Computed values

Task: estimate the r²SCAN result for MnZnNi4O8 (F-43m).
Answer: net magnetization 0.64 μB per atom

Q: What does GGA-PBEsol give for Mn2ZrPbO6 (R3)?
A: The net magnetization is 0.20 μB per atom.

Task: estimate the GGA-PBEsol result for VO2 (P42/mnm) (on the lattice of TaO2).
Answer: net magnetization 0.33 μB per atom

Task: estimate the GGA-PBE result for EuBi2O4Br (P4/mmm) (+2.4% biaxial strain in the (001) plane, other dimensions held).
Answer: net magnetization 0.75 μB per atom

Task: estimate the r²SCAN result for Sr3CoAlO6 (R-3c).
Answer: net magnetization 0.00 μB per atom

Task: estimate the GGA-PBE result for Fe6CoPt (P4/mmm).
Answer: net magnetization 2.26 μB per atom

Task: estimate the LDA (VWN) result for Ce2YScO6 (P3m1) (at 8 GPa).
Answer: net magnetization 0.20 μB per atom

Task: estimate the TPSS result for L10 PtFe.
Answer: net magnetization 1.62 μB per atom
As measured, it has a net moment of 1.7 μB/atom.